Computed values

Compound	Space group	System	Theory	Remark	Result	experimental value
CeV2O5	Pbam	temperature: 300	Boltzmann equation in r2SCAN	without scattering by electrons or spins	mean lattice thermal conductivity in r2SCAN at 300 K 5.55 W/(m K); lattice thermal conductivity in its worst direction at 300 K by the Boltzmann equation in r2SCAN 4.78 W/(m K); ratio of the best direction's lattice thermal conductivity to the worst's at 300 K by the Boltzmann equation in r2SCAN 1.46	-
CaAl2O4	P21/m	-	r2SCAN	-	static dielectric constant 9.9	-
Pr2W2C3	C2/m	-	r2SCAN	4f moments left out	magnetic moment 0.00 μB/atom	-
FeIn3	P42/mnm	no spin	r2SCAN	-	density 7.99 g/cm³; cohesive energy 2.82 eV/atom	-
La2OSeF2	R-3m	-	HSE06	-	lattice thermal conductivity along a at 300 K by the Boltzmann equation in HSE06 3.26 W/(m K); lattice thermal conductivity along b at 300 K by the Boltzmann equation in HSE06 3.26 W/(m K); lattice thermal conductivity along c at 300 K by the Boltzmann equation in HSE06 2.09 W/(m K); free path beyond which half of the heat is carried at 300 K by the Boltzmann equation in HSE06 14.2 nm; mean lattice thermal conductivity with one isotope of each element at 300 K by the Boltzmann equation in HSE06 2.89 W/(m K); share of the heat-carrying phonons' scattering that is by four-phonon collisions at 300 K by the Boltzmann equation in HSE06 8.9 %	-
CsCl-type CsAu	Pm-3m	compare: structure	RPBE against the same structure relaxed again	-	energy in RPBE above the lower structure in its try's report 8 meV per atom	-
Mg4Pt2GaGe	P-4m2	-	r2SCAN	-	redness a* less yellowness b* 4.0	-
LaP3O9	C2221	-	HSE06	-	theoretical least direct gap 7.53 eV; density 3.40 g/cm³; energy above competing phases -14 meV/atom	LaP3O9 (amorphous): density = 3.26 g/cm³ (melt-quenched glass)
Rh2O3	R-3c	temperature: 300, grain: 20	r2SCAN	-	lattice thermal conductivity in its best direction at 300 K by the Boltzmann equation in r2SCAN 67.10 W/(m K); mean lattice thermal conductivity with one isotope of each element at 300 K by the Boltzmann equation in r2SCAN 66.16 W/(m K); share of the heat-carrying phonons' scattering that is by four-phonon collisions at 300 K by the Boltzmann equation in r2SCAN 2.0 %; free path beyond which half of the heat is carried at 300 K by the Boltzmann equation in r2SCAN 167.9 nm; lattice thermal conductivity along a at 300 K by the Boltzmann equation in r2SCAN 65.62 W/(m K); lattice thermal conductivity along b at 300 K by the Boltzmann equation in r2SCAN 65.62 W/(m K)	-
trigonal YOF	-	-	r2SCAN	-	formation energy -4.21 eV/atom	formation enthalpy = -1235 kJ/mol, or -4.266 eV/atom (powder, 298 K, oxide melt drop solution calorimetry)
BaPdGe2	Pmmn	-	r2SCAN, from the optical spectrum	-	plasma energy of the free electrons 3.95 eV	-
Cr2O(PO4)	C2/c	-	r2SCAN+U	-	free path beyond which half of the heat is carried at 300 K by the Boltzmann equation in r2SCAN+U 21.6 nm; share of the heat-carrying phonons' scattering that is by four-phonon collisions at 300 K by the Boltzmann equation in r2SCAN+U 23.0 %	-
LiNbO3-type LiTaO3	-	gap: HSE06, wavelength: 589, thickness: 500	r2SCAN with independent particles and HSE06's gap, where absorption reaches 1 per μm	by direct transitions alone, 0.05 eV above the indirect gap	photon energy at which absorption reaches 1 per μm 5.47 eV	-
phenacite-type Li2MoO4	-	-	r2SCAN	-	strongest infrared line 833 cm⁻¹; strength of the strongest infrared line 1475 km/mol per formula unit; strength per volume of all the infrared lines 42.08 km/mol per Å³; share of the strongest infrared line in the strength of all 37 %; highest vibration at Γ, without the longitudinal shift 928 cm⁻¹	-
DyMg5Bi4	P-3m1	-	r2SCAN	4f moments left out	magnetic moment 0.00 μB/atom	-
CuPt-ordered GaAlAs2	-	-	an independent-particle absorption spectrum (r2SCAN, shifted to HSE06's gap)	-	theoretical height of the onset of absorption above the band gap 0.06 eV; birefringence at 589 nm 0.031; refractive index at 589 nm 3.41	-
CdSnSb2	I-42d	-	r2SCAN	-	bulk modulus 43 GPa	-
ZrCu2Cd	Fm-3m	-	r2SCAN	-	volume 16.0 Å³/atom	-
LaPt8As2	C2/m	-	r2SCAN	-	magnetic moment 0.00 μB/atom	-
CaIrSn	P4/nmm	-	r2SCAN+rVV10	-	plasma frequency along a 3.61 eV; plasma frequency along b 3.61 eV; plasma frequency along c 2.90 eV; highest plasma frequency of any direction 3.61 eV	-
kesterite-type Cu2ZnSiTe4	-	temperature: 300	Boltzmann equation in r2SCAN	-	mean lattice thermal conductivity at 300 K by the Boltzmann equation in r2SCAN 7.78 W/(m K); lattice thermal conductivity in its worst direction at 300 K by the Boltzmann equation in r2SCAN 7.78 W/(m K); ratio of the best direction's lattice thermal conductivity to the worst's at 300 K by the Boltzmann equation in r2SCAN 1.00; mean width of the phonons, as a share of their frequency, in r2SCAN at 300 K 1.1 %; share of the lattice thermal conductivity that is tunnelling between modes at 300 K by the Boltzmann equation in r2SCAN 1.03 %	-
NiTiF6	R-3	-	Boltzmann equation in r2SCAN	-	share of the lattice thermal conductivity that is tunnelling between modes at 300 K by the Boltzmann equation in r2SCAN 6.19 %; mean width of the phonons, as a share of their frequency, in r2SCAN at 300 K 2.6 %	-
Nd2BiO2	I4/mmm	-	r2SCAN	-	contrast of the reflectance between polarisations at 633 nm 50 points; mean ε2 of the transitions between bands from 800 to 2500 nm 1.1; mean absorption of a small sphere in water from 700 to 1350 nm 15.0 μm² per μm³; mean absorption of a small sphere in water from 400 to 700 nm 17.4 μm² per μm³	-
CuMgInTe3	C2221	temperature: 300	HSE06	-	lattice thermal conductivity in its best direction at 300 K by the Boltzmann equation in HSE06 6.79 W/(m K); mean lattice thermal conductivity with one isotope of each element at 300 K by the Boltzmann equation in HSE06 6.13 W/(m K); share of the heat-carrying phonons' scattering that is by four-phonon collisions at 300 K by the Boltzmann equation in HSE06 17.0 %; free path beyond which half of the heat is carried at 300 K by the Boltzmann equation in HSE06 157.3 nm; lattice thermal conductivity along a at 300 K by the Boltzmann equation in HSE06 4.98 W/(m K); lattice thermal conductivity along b at 300 K by the Boltzmann equation in HSE06 6.33 W/(m K)	-
LiHfAu4(1 1 -2) surface	C2/m	-	r2SCAN	-	work function 4.38 eV	-
InCrTeO6	P321	-	HSE06	-	theoretical band gap 3.41 eV	-
RbSnP	P63mc	-	r2SCAN+rVV10	-	density 4.21 g/cm³; energy above competing phases -27 meV/atom; cohesive energy 3.06 eV/atom	-
cubic Na2WO4	-	-	r2SCAN	-	bulk modulus 60 GPa	-
Cu2TeSe2	C2/m	(112) surface	r2SCAN+rVV10	perhaps lowered by a distortion	surface energy 0.12 J/m2	-
Cd2ZnSe2S	Cmc21	-	strained cells' levels (r2SCAN, without spin-orbit coupling)	-	electrons' deformation potential 4.9 eV	-
cubic SrZrO3	Pm-3m	-	MPB, on r2SCAN with the gap of HSE06	-	least pitch of two waveguides at 450 nm 829 nm	-
Zr3Al2N	P4132	NM calculation	r2SCAN	-	volume 16.8 Å³/atom	-